Computed values

| crystal | symmetry | system | theory | remark | result | measured |
|---|---|---|---|---|---|---|
| monoclinic NiCs3F6 | C2/m, #12 | - | r²SCAN+U | - | formation energy -2.62 eV/atom | - |
| orthorhombic IrMo2B2 | Pnnm, #58 | spin-paired calculation | r²SCAN | - | shear modulus 154 GPa; Young's modulus 400 GPa | - |
| hexagonal RhTiSi | P-62m, #189 | - | r²SCAN | - | magnetic moment 0.00 μB/atom | - |
| RbAgSe2 | P4/mbm | - | HSEsol | - | calculated least direct gap 1.70 eV; density 4.99 g/cm³; energy above competing phases 134 meV/atom | - |
| triclinic PtS2Br6 | P-1, #2 | - | r²SCAN+rVV10 | - | density 4.81 g/cm³; energy above competing phases 50 meV/atom; cohesive energy 2.51 eV/atom | - |
| orthorhombic Al5CuPd2La2 | Ibam, #72 | - | r²SCAN | - | volume 19.7 Å³/atom | - |
| cubic Fe4CrSi3 | Im-3m, #229 | - | PBE | - | volume 10.7 Å³/atom | - |
| cubic Fe4Cu3LuO12 | Im-3, #204 | - | PBE | - | density 6.79 g/cm³; energy above competing phases 25 meV/atom; cohesive energy 4.89 eV/atom; states at Fermi level 0.50 per eV per atom | - |
| hexagonal HgPdSm | P-62m, #189 | - | PBE | 4f moments left out | magnetic moment 0.00 μB/atom | - |
| rhombohedral Cu3BO3 (copper(I) borate) | R-3c, #167 | - | r²SCAN | - | shear modulus 26 GPa; Young's modulus 70 GPa | - |
| cubic HgAg6O8 | Fm-3m, #225 | - | r²SCAN | - | volume 16.3 Å³/atom | - |
| rhombohedral ScBiK2Te4 | R-3m, #166 | - | r²SCAN | - | electronic permittivity by r2SCAN 8.53 | - |
| PbBr2 | Cmce | - | PBE | - | volume 42.6 Å³/atom | PbBr2 (Pnma): volume 30.34 Å³/atom (diffraction) |
| tetragonal NiMo4P | P4/mcc, #124 | - | r²SCAN | - | magnetic moment 0.00 μB/atom | - |
| CsAgO | Cmcm | - | HSE06 | - | calculated band gap 2.54 eV | - |
| orthorhombic CoMnGe4 | Aea2, #41 | - | r²SCAN | - | volume 15.6 Å³/atom | - |